Simulation summary

| Crystal | Space group | System | Method | Calculated band gap [eV] | measured |
|---|---|---|---|---|---|
| orthorhombic silicon disulfide | Ibam | - | HSE06+D3 | 4.0 | - |
| Ti4AgAl3 | Pmmm | - | SOGGA | 0.0 | - |
| stannous oxide | Pmn21 | +1.5% [100]/[010] shear strain | HISS | 2.4 | unstrained SnO (P4/nmm): band gap = 0.7 eV |
| L12 Mn3Ge | - | -2% (001) biaxial strain | GGA-PBEsol | 0.0 | unstrained Mn3Ge (phase not stated): band gap = 0 eV (a metal, no gap) |